DFT results

Formula & Symmetry & System & Theory & Remark & Result & lab value \\
\hline
orthorhombic In₂Se & Pnnm & under an applied pressure of 8 GPa & PBEsol & - & volume 23.3 A^3/atom & - \\
rhombohedral AuNiF₆ & R3̄ & - & MS0 & - & electronic DOS in a window of about ±0.4 eV centered on the Fermi energy 0.367 states/eV per atom; degree of spin polarisation around E_F -85.73 %; highest spin moment of any atom 1.625 μB & - \\
monoclinic AgSbS₁₆F₆ & C2/c & under an applied pressure of 1.5 GPa & LDA & - & volume 18.3 A^3/atom & AgSbS16F6 (C2/c) at ambient pressure: volume = 21.92 Å³/atom (diffraction) \\
alpha-WO₃ & P4/ncc & uniaxial [001] strain of +1.5%, laterally clamped & TPSSh & - & absorption edge at α = 10 μm⁻¹ 2.648 eV; refractive index at a wavelength of 589 nm 2.811; refractive index at a wavelength of 193 nm 1.329; optical constant k at λ = 193 nm 1.598 & unstrained WO3 (P21/c): refractive index = 2.5 (single crystal, 298 K, mean of principal indices, modified Chaulnes method) \\
CrMn2Ni & Fm-3m & - & RPA@PBEsol & doubtful: it includes the strain energy of another functional's geometry & formation energy -0.03 eV/atom & - \\
monoclinic BaCaCu₈As₄ & C2/m & - & PBEsol & - & volume 16.8 A^3/atom & - \\
Sr2CaO2I2 & C2/m & - & PBEsol & - & calculated VBM–CBM gap 3.06 eV & - \\
tetragonal BaCdO₂ & P4/mmm & - & OFR2 & - & electronic DOS in a window of about ±0.2 eV centered on the Fermi energy 0.188 states/eV per atom; Fermi-surface average of v_F 2.667 10⁵ m/s & - \\